Formula, Space group, Case, Functional, Remark, EA [eV], measured
tetragonal CdZn2SeTe2, "I-4m2, No. 119", "(100) facet, film thickness 6.4 Å", PBEsol+D3, -, 3.74, -
tetragonal ordered Mg0.5Hg0.25Zn0.25S, "I-42m, No. 121", "(100) facet, film thickness 5.7 Å", HISS+SOC, -, 3.41, -
PbSn2S2Se, Cmc21, "(110) surface, 11.3 Å film", r²SCAN, doubtful: the cell's symmetry or starting geometry may have kept it from a lower structure, 3.32, -
hexagonal PbS, "P63/mmc, No. 194", "(11-20) facet, film thickness 8.1 Å", HSE06, -, 3.33, PbS (Fm-3m): electron affinity = 4.6 eV (300 K)
LiScSi2O6 pyroxene, "C2/c, No. 15", "(001) facet, film thickness 7.5 Å", MS-PBEl, -, 3.01, -
K2MgGeSe4, -, "(100) film, about 12 Å thick (on the ordered crystal's own axes), with Te for the outermost Se", HLE17, -, 5.04, -
orthorhombic GeSe, "Imm2, No. 44", "(100) facet, film thickness 11.3 Å", PBEsol, -, 4.38, GeSe (Pnma): electron affinity = 4.27 eV (ionisation energy less the band gap)
cubic IrAsTe, "P213, No. 198", "(001) facet, film thickness 9.2 Å", HISS, -, 4.50, -
rhombohedral ordered Cd0.2Hg0.4Zn0.4Te, "R3m, No. 160", "(010) facet, film thickness 4.5 Å", HSE06, -, 3.22, -
perovskite YGaO3, -, "(001) facet, film thickness 10.5 Å", LDA, -, 3.81, -
tetragonal BaCuSF, "P4/nmm, No. 129", "(100) facet, film thickness 16.1 Å", r2SCAN+D4+SOC, -, 1.51, -
In2Te3, -, sheet, PBEsol, -, 4.42, -
rhombohedral SrNiF6, "R-3m, No. 166", "(11-20) facet, film thickness 7.1 Å", HISS, -, 6.80, -
tetragonal SrScIn, "P4/nmm, No. 129", "(100) facet, film thickness 9.8 Å", r²SCAN, -, 3.01, -
tetragonal BeZnTe2, "I-42d, No. 122", "(110) facet, film thickness 4.1 Å", PBEsol, -, 3.00, -
tetragonal RbKCaH4, "I4mm, No. 107", "(100) facet, film thickness 6.6 Å", LDA, -, 1.19, -
rhombohedral SiSbSe3, "R-3, No. 148", "sheet, 1L", rVV10, -, 4.55, -
Mg2AgAlS4, I-42m, "(100) surface, 8.5 Å film", HSE06, -, 4.44, -
TeAsCl, -, "O_{Cl} in a sheet, 1 out of 12", HSE12s, doubtful, 5.44, -
LaCN2F, P21/m, "(110) surface, 6.3 Å film", HSE06, "doubtful: the cells may differ in a second way, such as a distortion that only some of them made, so their differences needn't come from the stated change", 1.37, -
In2HfSe3, P21/m, "sheet, 1 layer", r2SCAN+rVV10, -, 3.69, -
Ba2CaB2S6, C2/m, "(100) surface, 9.9 Å film", PBEsol+D3, -, 2.19, -
Ca2LuSbO6, R-3, "(11-20) surface, 11.4 Å film", r²SCAN, -, 3.08, -
orthorhombic Ca2MgS3, "Immm, No. 71", "(001) facet, film thickness 11.6 Å", rMS-RPBEl, -, 1.24, -